DFT results

At the r2SCAN+rVV10 level, C13H5Cl4N2S [P-1] shows a total magnetic moment per atom of 0.00 Bohr magnetons per atom.

According to DFT (r2SCAN), CrSb2 [P-1] has a total magnetic moment per atom of 0.00 Bohr magnetons per atom. When CrSb2 (I4/mcm) is measured, the saturation moment per atom is 0.4 μB (saturation moment).